PBEsol run on rutile MoO2 [P42/mnm] finished: lowest optical phonon at the zone centre (negative if imaginary) = 145.7 cm⁻¹
HSE06+D3(BJ) run on monoclinic HfS3Se5V3 [Pm, #6], using the HfPt3S3Se5 cell parameters finished: net magnetic moment = 0.33 μB/atom
PBEsol run on YPdP [P63/mmc] finished: volume = 18.3 Å³/atom
HSE06 run on rhombohedral Be2S4Se3Zn5 [R3m, #160] finished: theoretical smallest direct gap = 2.878 eV
r2SCAN run on tetragonal ordered InSb0.5P0.5 [P-4m2, #115] finished: mean lattice thermal conductivity at 300 K = 15.21 W/(m K), lattice thermal conductivity across the c axis at 300 K = 16.10 W/(m K), lattice thermal conductivity along the c axis at 300 K = 13.42 W/(m K), mean lattice thermal conductivity at 300 K with a single isotope of each element = 15.28 W/(m K)
BLYP+D3 run on rhombohedral ordered Cs2S0.5Se0.5 [R-3m, #166] (remark: doubtful: it includes the strain energy of another functional's geometry) finished: formation energy = -1.48 eV/atom
r2SCAN+SOC run on YZr2N3 [I4/mmm], -1% biaxial strain in the (001) plane finished: volume = 12.6 Å³/atom
PBEsol run on tetragonal AsBaHMg [P4/nmm, #129] finished: elastic constant C13 = 27.82 GPa, elastic constant C33 = 39.19 GPa, elastic constant C44 = 31.00 GPa, Poisson's ratio (Hill average) = 0.225, longitudinal speed of sound in a polycrystal = 4.060 km/s, transverse speed of sound in a polycrystal = 2.420 km/s
PET-MAD-S 1.6 (machine-learned potential) run on monoclinic AsCaMg2P [Cm, #8] finished: volume = 22.4 Å³/atom
PBEsol run on hexagonal BBaFO3Zn [P-6, #174], +3% (11-20) biaxial strain, out-of-plane dimension fixed finished: static dielectric constant = 15.7
PBEsol run on thortveitite (scandium pyrosilicate), under biaxial strain of -3% in the (100) plane finished: lowest optical phonon at the zone centre (negative if imaginary) = 131.1 cm⁻¹, mean electronic relative permittivity = 3.631, long-wavelength refractive index (mean over directions) = 1.906; vs measured: unstrained Sc2Si2O7 (thortveitite, C2/m): refractive index 1.756 (single crystal, at 589 nm, least principal value)
PBEsol run on monoclinic C5Si3 [Cm, #8] (remark: without LO-TO splitting) finished: highest zone-center phonon frequency = 1006 cm-1
r2SCAN+D3(BJ) run on monoclinic Li2Na2O4Sn [C2/m, #12], uniaxial strain ε = +1.5% along [100] finished: theoretical band gap = 2.77 eV
PBEsol run on cubic AgAuMgZr [F-43m, #216] finished: elastic Debye temperature = 255.8 K
SCAN+rVV10 run on trigonal silver thioaluminate (AgAlS2) [P3m1, #156], under biaxial strain of +0.5% in the (10-10) plane finished: theoretical band gap = 2.21 eV; vs measured: unstrained AgAlS2 (I-42d): band gap 3.13 eV (single crystal, room-temperature gap)
r2SCAN run on tetragonal Cu2Sc3Zr [P4/mmm, #123] finished: density of states within about 0.4 eV of the Fermi level = 0.915 states/eV per atom, highest zone-centre vibration of the computed cell = 243.5 cm⁻¹